Crystal & Space group & System & Functional & Remark & Result & lab value \\
\hline
Li2CdTe2 & R3m & - & r²SCAN+rVV10 & - & net spin moment 0.00 Bohr magnetons per atom & - \\
Ba3Ti2O7 & I4/mmm, no. 139 & - & r²SCAN+U & - & net spin moment 0.00 Bohr magnetons per atom & - \\
BaTiSb2 & I-42d, no. 122 & (110) face & RPBE & relaxed again to a c axis 11% longer than its try's & H adsorption energy (RPBE) -0.20 eV & - \\
Na2PoO4 & Pbcn, no. 60 & - & hybrid DFT (HSE06) & - & computed band-gap energy 2.30 eV & - \\
hexagonal Mn3Sn & P63/mmc & - & DFT (r2SCAN) & - & ρ 7.14 g/cm^3; energy above the convex hull of competing phases 17 meV per atom; E_coh 3.28 eV/atom; electronic density of states at the Fermi level N(EF) 0.72 per eV per atom & - \\
CuAu2TaTe4 & Pma2, no. 28 & - & r²SCAN+rVV10 & - & ρ 8.40 g/cm^3; energy above the convex hull of competing phases 3 meV per atom; E_coh 4.00 eV/atom & - \\
NaSrP & P-62m, no. 189 & - & r²SCAN+rVV10 & - & atomic volume 25.1 Å^3/atom & - \\
NiSnP2S6 & R3, no. 146 & - & r²SCAN+rVV10 & - & atomic volume 21.5 Å^3/atom & - \\
W5ReSi12 & P2/m, no. 10 & - & DFT (r2SCAN) & - & atomic volume 13.3 Å^3/atom & - \\
calcium hafnate (CaHfO3) & R3c, no. 161 & - & DFT (r2SCAN) & - & K0 165 GPa & - \\
Ti2GaAl4Ge & Cmmm, no. 65 & (011) face & DFT-PBEsol & - & workfunction 4.24 eV & - \\
cobalt distannide (CoSn2) & I4/mcm, no. 140 & - & DFT (r2SCAN) & - & atomic volume 18.1 Å^3/atom & volume 18.42 Å³/atom (diffraction) \\
Pt3Sn5 & I4/m, no. 87 & - & DFT (r2SCAN) & - & modulus of rigidity (G) 12 GPa; Young's modulus of elasticity 35 GPa & - \\
Ac4FeAl3O12 & R-3m & - & r²SCAN+U & - & atomic volume 11.8 Å^3/atom & - \\
Tb2ZnS4 & Pnma, no. 62 & - & DFT (r2SCAN) & 4f moments left out & net spin moment 0.00 Bohr magnetons per atom & - \\
La2PdGe6 & Cmce, no. 64 & - & DFT (r2SCAN) & - & net spin moment 0.00 Bohr magnetons per atom & - \\
Ag2WTe4 & I-42m, no. 121 & - & DFT (r2SCAN) & - & net spin moment 0.00 Bohr magnetons per atom & - \\
NdCo3Si2 & P6/mmm, no. 191 & (20-21) face, no spin & DFT (r2SCAN) & - & surface energy per unit area 1.95 J m-2 & - \\
SrPt3Al2 & P6/mmm, no. 191 & (10-11) face & DFT (r2SCAN) & - & surface energy per unit area 1.48 J m-2 & - \\
GdMg3(BF4)8 & P-1, no. 2 & - & r²SCAN+rVV10 & the magnetic order is undecided & net spin moment 0.18 Bohr magnetons per atom & - \\
SrLa2W2ReN9 & P3c1 & neutral N vacancy, N-rich & DFT (r2SCAN) & - & defect formation enthalpy ΔHf 0.60 eV & - \\
K12PbTi11S30 & P1, no. 1 & - & r²SCANh & - & net spin moment 0.00 Bohr magnetons per atom & - \\
Zr10MnSb5 & I422, no. 97 & - & DFT (r2SCAN) & - & largest local moment 3.62 Bohr magnetons; spontaneous magnetization 0.00 T; absolute value of the spin polarization at EF 0.00 %; energy change from FM to the most stable non-FM ordering -25 meV per magnetic atom & - \\
TlDyS2 & R-3m, no. 166 & start: r²SCAN & GW (G₀W₀@r²SCAN) & 4f levels left out & computed band-gap energy 2.56 eV & - \\
Ni3Zn2Ge4 & P-3m1, no. 164 & (0001) face, no spin & DFT (r2SCAN) & - & workfunction 4.90 eV & - \\
GdIn7TeSe19 & P21, no. 4 & - & r²SCAN+rVV10 & - & atomic volume 29.1 Å^3/atom & - \\
Tl4SiCS6 & P-1 & - & r²SCAN+rVV10 & - & computed Eg (direct) 1.85 eV & - \\
KBa2PCl2 & P-3m1, no. 164 & - & r²SCAN+rVV10 & - & formation enthalpy -2.09 eV/atom & - \\
KNdTeSe & R3m, no. 160 & point defect Va_{Se}⁰, Se-rich & r²SCAN+rVV10 & - & defect formation enthalpy ΔHf 4.95 eV & - \\
LaBiO3 & R-3m, no. 166 & - & DFT (r2SCAN) & - & net spin moment 0.00 Bohr magnetons per atom & - \\
FeSi-type PtGa & - & elements: metals & DFT (r2SCAN) & - & minimum anti-site pair energy 2.32 eV & - \\
SrThNi4Ge2As2 & P4/mmm, no. 123 & - & DFT (r2SCAN) & - & ρ 8.11 g/cm^3; energy above the convex hull of competing phases 77 meV per atom; E_coh 4.71 eV/atom; electronic density of states at the Fermi level N(EF) 0.54 per eV per atom & - \\